Computed values

## LiF, neutral F vacancy (VF), supercell of 54 atoms
DFT (LDA) results
calculated largest energy gap near the Fermi level: 6.067 eV
calculated energy separation between the highest filled and lowest empty states: 1.015 eV
measured: undoped LiF (Fm-3m): band gap = 13.6 eV (direct, at zone centre)

## InGaZnO4 (Imma, #74)
hybrid DFT (HSE06) results
calculated largest energy gap near the Fermi level: 3.390 eV
calculated energy separation between the highest filled and lowest empty states: 3.390 eV
measured: InGaZnO4 (R-3m): band gap = 3.27 eV (powder, optical gap)